Crystal; Symmetry; Case; Method; Remark; Calculated VBM–CBM gap [eV]; expt.
In₂CaSe₄; Fd3̄m; -; HSE06; -; 1.80; -
Ru₂V; Immm; +1.6% (100) biaxial strain, out-of-plane dimension fixed; MS2; -; 0.00; -
ordered Sc₀.₅Al₀.₅N; R3̄m; external pressure of 12 GPa; DD-r²SCANH; -; 1.90; -
Ta5Pd2; I4/mmm; +1.6% biaxial strain in the (001) plane; PBEsol; -; 0.00; -
GaAuTe₂; P1; -; rVV10; doubtful: the gap is so narrow that the bands may be crossed or inverted; 0.07; -
ordered Ga₀.₂₅Al₀.₇₅As₀.₂₅Sb₀.₇₅; R3m; [11̄00] axis strained uniaxially by +1.5%; PBEsol0; -; 1.37; -
ordered Mg₀.₂₅Cd₀.₇₅Se₀.₅S₀.₅; Cmm2; -; HISS; -; 2.63; -
AuLi₂NaI₄; I4̄2m; -; HSE06; -; 3.48; -
LiCsSe; P4/nmm; -; HSE06; -; 3.37; -
PbSnLi₂Se₃; Cm; -; TPSS; -; 0.35; -
InBN₂; P4̄m2; external pressure of 3 GPa; HSE06@PBE; -; 2.01; -
BaSr3Pd; Pm-3m; -; WC; -; 0.00; -
HfMnAuRh; F-43m; on the lattice of HfMnRuRh; HSE06; -; 0.00; -
K2Mg2AsSb; P4mm; -; B1WC; -; 1.84; -
ordered Cd₀.₅Zn₀.₅S₀.₅Se₀.₅; R3m; [0001] axis strained uniaxially by -4.5%; HSE06; -; 1.83; Cd0.5Zn0.5S0.5Se0.5 (wurtzite, P63mc): band gap 2.45 eV (film, 300 K, optical transmission)
Nb2Ti2GeSi; P4mm; -; HSE06; -; 0.00; -
Al₂ScB₆; P6/mmm; -; HSE06; -; 0.00; -
TiNiAl4; Amm2; -; HSE06; -; 0.00; -
SnCaO₃; R3̄; -; LDA; -; 3.07; band gap 4.4 eV (powder, optical absorption)
CaCdYZn; P4mm; on the lattice of CaMgYZn; LAK; -; 0.00; -
tetragonal perovskite ZrSrO₃; -; -; evGW0@r²SCAN; -; 5.78; -
ordered AlP₀.₅Sb₀.₅; P4̄m2; -1% isotropic strain within the (110) plane; WC; -; 0.49; -
CaTl2Br4; C2/m; -; HSE06; -; 4.03; -
GaIn₂P₃; P3m1; -0.75% isotropic strain within the (0001) plane; r2SCAN; -; 0.99; -
Sn2Si3C3; Pm; on the lattice of Ge2Si3C3; HSE06; -; 0.00; -
Cd₂AuAgCs₂Se₄; C2/m; -; PBEsol+D3; -; 1.62; -
Ta2S5; Cmmm; -; r2SCAN; -; 0.00; -
A15 PtTi₃; -; +1% isotropic strain within the (111) plane; MS-B86bl; -; 0.00; unstrained PtTi3 (A15, Pm-3n): band gap 0 eV (a metal, no gap)
CsTlCaBrI3; Imm2; -; PBEsol; -; 3.29; -
CaSc2Pd3; P4/mmm; -; TM; -; 0.00; -
Au₂WTi₃; P4/mmm; -; HSE06; -; 0.00; -
BaTiN2; I-42d; at 10 GPa; optB88-vdW; -; 1.90; -